## Ruddlesden-Popper Sr2TiO4 (space group I4/mmm)
B3LYP results
frequency of the highest optical mode at Γ with LO–TO splitting: 704 cm⁻¹

## zinc-blende InAs (space group F-43m)
r2SCAN+D4 results
longitudinal sound speed cl: 4.19 km/s
shear-wave speed: 2.28 km/s
Debye characteristic temperature: 246 K
experiment: longitudinal speed of sound = 4.2 km/s, transverse speed of sound = 2.35 km/s, Debye temperature = 249 K (sphalerite, 0 K)

## CeCo3B2 (space group P6/mmm)
r2SCANh results
cell parameter a: 5.153 angstrom
c: 2.896 angstrom
experiment: a = 5.057 Å (298 K)

## perovskite TiYO₃ (space group Pnma, #62)
DFT-PBE results
site-resolved spin magnetic moment of Ti: 0.63 μ_B
experiment: ordered moment = 0.77 μB (powder, for Ti, low temperature, neutron diffraction)

## AuTeI (space group P2₁/c, #14)
HSE06+D3 results
theoretical VBM–CBM gap: 1.27 eV
experiment: optical gap = 0.9 eV (approximate value, spectral reflectance)

## calcite CaCO₃
BLYP, Reuss's bound, as under hydrostatic pressure results
bulk modulus B: 68 GPa
experiment: bulk modulus = 67 GPa (powder, synchrotron X-ray diffraction to 1.75 GPa)

## zircon-type VHoO₄
revTPSS results
modulus of elasticity in shear (isotropic): 51.1 GPa
polycrystalline Young's modulus E: 136 GPa
isotropic Poisson ratio ν: 0.334
C11: 247 GPa
C12: 49.0 GPa
C13: 85.9 GPa
experiment: C11 = 246.4 GPa

## A7 Sb
DFT-r2SCAN results
cell parameter a: 4.340 angstrom
c: 11.615 angstrom
experiment: a = 4.31, c = 11.279 Å (powder, 298 K)

## GdRh2 (space group Fd-3m)
DFT (LDA) results
formation enthalpy: -0.73 eV/atom
experiment: formation enthalpy = -196 kJ/mol (give or take 0.017, by direct synthesis calorimetry)

## B₄C (space group Cm, #8)
DFT-HSE06 results
optical dielectric constant: 6.50

## CsCl-type TlI
r2SCAN+rVV10, corrected for spin-orbit coupling results
formation enthalpy: -0.63 eV/atom
experiment: TlI (II, Cmcm): formation enthalpy = -124 kJ/mol (298 K)

## Heusler SnMnPd₂
DFT-PBEsol results
magnetic moment per atom: 1.03 μB per atom
experiment: saturation moment per atom = 1.06 μB (L21, spontaneous magnetisation at 4.2 or 5 K)

## alpha-MoSi₂
revPBE+D3 results
bulk modulus B: 235 GPa
experiment: bulk modulus = 210 GPa

## beta-HfB₂O₅
SCAN results
modulus of elasticity in shear (isotropic): 154 GPa
polycrystalline Young's modulus E: 383 GPa
isotropic Poisson ratio ν: 0.246
C11: 441 GPa
C12: 153 GPa
C13: 121 GPa

## 2H-SnS2 (space group P-3m1)
HSEsol results
theoretical direct band gap: 2.74 eV
experiment: smallest direct gap = 2.88 eV (CdI2 type (C6), direct transition, optical absorption)

## Nowotny–Juza ZnLiP
DFT-HSE06 results
average volume per atom: 15.7 A^3/atom
experiment: volume = 16.08 Å³/atom (diffraction)